Computed values

* ScVB2(0 1 0) surface (P2_1/m, no. 11), 4.6 Å film: DFT (PBE) density of electronic states g(E) within roughly 0.2 eV on either side of the Fermi level 0.614 states/eV per atom
* ZrTiO4 (I-4m2), (100) surface, 5.8 Å film: hybrid DFT (HSE06) calculated band gap 4.22 eV [measured: bulk ZrTiO4 (alloy, Pbcn): band gap 3.65 eV (diffuse reflectance at room temperature)]
* ZrPtSi2(1 0 0) surface (Pmn2_1, no. 31), 6.1 Å film: DFT (PBE) work function φ 4.27 eV
* HfSnO4 (Cmmm), neutral Sn-on-Hf antisite, 24-atom cell: TPSS calculated widest band gap in the vicinity of the Fermi level 2.389 eV, calculated energy gap between occupied and unoccupied states 2.389 eV
* diamond (carbon), (1 1 0) surface plane, 7.5 Å film, hydrogen-capped: DFT (PBE) surface formation energy with respect to the bulk and H2 molecules -0.807 J m⁻²
* cuprite (copper(I) oxide), neutral O self-interstitial, 24-atom cell: DFT (PBE) (remark: doubtful: the moment doesn't fit the electron count, so bands are partly filled on this k-mesh) M_tot per cell 1.74 μB, maximum spin magnetic moment on a single atom 0.349 μB
* wurtzite InN (P63mc), (10-10) surface, 12.2 Å film: DFT (r2SCAN) surface energy per unit area 1.44 J m⁻²
* Cd2PCl(11-20) surface (P3m1, no. 156), 6.4 Å film: DFT (PBEsol) surface energy per unit area 0.27 J m⁻²